With MACE-MPA-0 (machine-learned potential), we obtain for monoclinic BaHf2O5 (space group C2/m) a cell volume per atom of 15.3 Å³/atom.
With PBE, we obtain for rhombohedral Ag3AsS3 (space group R3c) ((0001) biaxial strain, ε = -1.2%) a cell volume per atom of 22.7 Å³/atom. Measurements on unstrained Ag3AsS3 (R3c) find a volume of 20.98 Å³/atom (diffraction).